Simulation summary

[PBEsol] beta-copper monoselenide, biaxial ε∥ = +1.6%, (001) plane (remark: doubtful): mean in-plane stress (negative in compression) = 3.018 GPa
[PBE] ordered CdTe0.75Se0.25 (P-43m): formation energy = -0.49 eV atom⁻¹
[PBE] Co5Pd3Si2Ge2 (Pmm2), P = 4.5 GPa: total magnetic moment per atom = 0.13 Bohr magnetons per atom
[PET-OMAD-S (machine-learned potential)] InGaAlP3 (P3m1): VRH shear modulus G = 36.38 GPa, E_VRH = 93.75 GPa, C11 = 128.9 GPa, C12 = 49.08 GPa, C13 = 41.46 GPa, C33 = 142.8 GPa
[SevenNet-0+D3(BJ) (machine-learned potential)] 8H-zinc(II) sulfide, P = 2 GPa: cell volume per atom = 19.0 Å³/atom [observed: ZnS (8-layer polytype, P63mc) at ambient pressure: volume = 19.71 Å³/atom (diffraction)]
[LDA] ordered GaTe0.5Se0.5 (R3m), biaxial ε∥ = -2%, (0001) plane: calculated smallest direct gap = 0.445 eV [observed: GaTe0.5Se0.5 (alloy, monoclinic, C2/m): band gap = 1.8 eV (nanostructure, photoluminescence)]
[GFN1-xTB (tight binding)] NiSi2 (Fm-3m), -0.75% biaxial strain in the (001) plane (remark: without LO-TO splitting): highest Γ-point phonon frequency = 199 cm-1
[PET-OMat-S (machine-learned potential)] Ti2IrCu (P2_1/m): cell volume per atom = 15.0 Å³/atom
[r²SCAN] bcc cobalt metal: mean density of states in a window of roughly ±0.2 eV centred on EF = 0.946 states/eV per atom, mean Fermi velocity ⟨vF⟩ = 4.958 10⁵ m/s, spin polarization near the Fermi level = -72.04 %, highest spin magnetic moment among all atomic sites = 2.064 Bohr magnetons [observed: Co (Im-3m): ordered moment = 1.7 μB (film, for Co)]
[PET-OMat-S (machine-learned potential)] ZrNbCN (R3m), biaxial ε∥ = +2%, (0001) plane: cell volume per atom = 12.2 Å³/atom
[PBE+D3(BJ)] Sb2SSeTe (R3m): formation energy = -0.25 eV atom⁻¹
[PBEsol] lanthanum yttriate (P-3m1), biaxial ε∥ = +0.5%, (10-10) plane: energy difference ΔE with respect to the unstrained lattice = 0.244 meV atom⁻¹, mean in-plane stress (negative in compression) = 0.511 GPa
[r2SCAN+rVV10] Fe2Co4InAl (R-3m), biaxial ε∥ = +3.6%, (0001) plane: highest spin magnetic moment among all atomic sites = 2.985 Bohr magnetons
[PBE] PdIr3GeSi (Pmma): formation energy = -0.19 eV atom⁻¹
[LDA] TiSi2O6 (C222): cell volume per atom = 15.2 Å³/atom
[MACE-MPA-0 (machine-learned potential)] HfZr2TiN4 (Pmm2), biaxial ε∥ = +1.5%, (001) plane: energy difference ΔE with respect to the unstrained lattice = 7.332 meV atom⁻¹, mean in-plane stress (negative in compression) = 6.702 GPa